FeNi2Ga (P4/mmm), at 7.5 GPa / rVV10 / N(E) within ~0.2 eV of EF 0.879 states/eV per atom / mean magnitude of the group velocity on the Fermi surface 2.015 10⁵ m/s / spin polarization ratio near the Fermi energy -74.02 % / largest single-site spin moment (m_max) 2.387 μ_B / magnetocrystalline anisotropy energy (positive for an easy axis) 0.056 meV per atom / magnetocrystalline anisotropy constant K (K > 0 for an easy axis) 0.781 MJ/m³
Ag6AsPO8 (R3) / GW (G₀W₀@PBE) / calculated minimum direct band gap 1.595 eV
LaZnGe (P63/mmc), on the lattice of CaZnGe / PBEsol / N(E) within ~0.2 eV of EF 0.859 states/eV per atom / modulus of rigidity (Hill average) 54.45 GPa / isotropic Young's modulus in the Voigt–Reuss–Hill (VRH) scheme 137.8 GPa / second-order elastic constant C11 199.4 GPa / second-order elastic constant C12 46.93 GPa / second-order elastic constant C13 81.01 GPa
FePtCu (Imm2), spins parallel / LDA / N(E) within ~0.4 eV of EF 0.687 states/eV per atom / spin polarization ratio near the Fermi energy -42.02 % / largest single-site spin moment (m_max) 2.735 μ_B
MoZn5 (P-62m) / r²SCAN / atomic volume 14.2 Å³/atom
HfTiGe (P4/nmm), +3% biaxial strain in the (110) plane / HSE06 / calculated VBM–CBM gap 0.00 eV
Li3PO4 (I-42m) / r²SCAN / atomic volume 9.5 Å³/atom [measured: Li3PO4 (Pnma): volume 9.93 Å³/atom (diffraction)]
Ag2SnPbTe4 (Fmm2) / PET-OMat-S (machine-learned potential) / modulus of rigidity (Hill average) 3.84 GPa / isotropic Young's modulus in the Voigt–Reuss–Hill (VRH) scheme 11.06 GPa / Poisson's ratio (Hill) 0.441 / polycrystalline longitudinal sound velocity 2.501 km s⁻¹ / transverse acoustic velocity vT in polycrystalline form 0.811 km s⁻¹ / θD^el 82.18 K
FeAl5 (P-62m) / SCAN+rVV10 / N(E) within ~0.2 eV of EF 0.335 states/eV per atom / spin polarization ratio near the Fermi energy 69.25 % / largest single-site spin moment (m_max) 1.117 μ_B
ordered Cs0.5Rb0.5AgBr3 (P4/mmm), P4/mmm order with 33% unlike pairs / optB88-vdW / calculated VBM–CBM gap 0.00 eV
NbAu2Co (P4/mmm) / HSE06 (remark: doubtful: the cell isn't fully relaxed) / compression modulus 153 GPa
wurtz-kesterite Ag2ZnSiS4, +1.5% uniaxial strain along [001] / r²SCAN / calculated minimum direct band gap 2.336 eV [measured: unstrained Ag2ZnSiS4 (Pc): optical gap 3.28 eV]
La2Ir3GaSi4 (P-4m2), at 6 GPa / HSE06 / N(E) within ~0.2 eV of EF 0.396 states/eV per atom
NiPtAl12 (P-1) / HSE06 / N(E) within ~0.4 eV of EF 0.281 states/eV per atom
HfZrMoS6 (P-31c) / vdW-DF-cx (remark: doubtful: the cells may be in different spin or electronic states, so their differences needn't come from the stated change) / total magnetic moment per atom 0.21 μB per atom
LuAlH6 (R-3m), at 6 GPa / PBEsol (remark: doubtful) / electron effective mass m* 0.28 m₀